First-principles data

In experiments on MgAl2S4 (Pnma), the volume is 19.10 Å³/atom (diffraction).
Task: estimate the HSE06+D3(BJ) result for MgAl2S4 (space group R-3m, no. 166).
Answer: V/N 19.7 A^3/atom

Task: estimate the LDA result for Cs3K3Br2ClI3 (space group Cm, no. 8).
Answer: V/N 39.5 A^3/atom